DFT results

formula	space group	system	method	result	experiment
hexagonal HfS2	P63/mmc, #194	-	HSE06	Nv*K* (electrons, HSE06) 6.9; HSE06 electron effective mass along the lightest direction 0.81 m₀; largest principal electron effective mass (HSE06) 0.98 m₀; min[E_CB2(k) − E_CB1(k)] for k near the CBM (HSE06) 0.25 eV; assured Fermi surface complexity factor for electrons from HSE06 6.9; assured electron density-of-states effective mass (HSE06) 3.33 m₀	-
tetragonal V4ReSi3	I4/mcm, #140	-	r²SCAN	net magnetic moment μ 0.0 μ_B/atom	-
CeTiN2	Pnma	-	r²SCAN	B0 201 GPa	-
(010) orthorhombic LiIn4P3TeS surface	Imm2, #44	-	r2SCAN+rVV10	specific surface energy 0.7 J/m²	-
Cu4CdSn	P-6m2	-	G0W0@r2SCAN	G0W0 quasiparticle lifetime of electrons 2 eV above the Fermi level 20.0 fs; electron IMFP at 2 eV (G0W0) 21.9 nm; electron IMFP at 5 eV (G0W0) 4.0 nm; G0W0 hole lifetime at 2 eV 24.7 fs; hole IMFP at 2 eV (G0W0) 12.3 nm	-
Sn2O	Imma	-	r²SCAN	mass per unit volume 4.21 g cm⁻³; energy relative to competing phases 380 meV per atom; cohesive energy 3.68 eV atom⁻¹; electronic density of states at the Fermi level N(EF) 0.01 per eV per atom	-
orthorhombic PdSe2	-	-	r²SCAN	theoretical band-gap energy 0.4 eV	band gap = 0.5 eV (layered pentagonal, optical transmission and reflection)
tetragonal ordered Mg0.2Zn0.8S	I-4, #82	temperature: 300	r2SCAN+rVV10	κL along the highest-κ direction at 300 K (r2SCAN, BTE) 21.71 W/m·K; isotope-pure κph at T = 300 K, averaged over directions (BTE, r2SCAN) 22.25 W/m·K; four-phonon contribution to the total scattering rate of heat-carrying phonons at 300 K (BTE, r2SCAN) 13.5 %; Λ50 at 300 K (phonon BTE, r2SCAN) 308.8 nm; aa component of the lattice thermal conductivity tensor at 300 K (BTE with r2SCAN force constants) 21.71 W/m·K; κL along b at 300 K (r2SCAN, phonon BTE) 21.71 W/m·K	-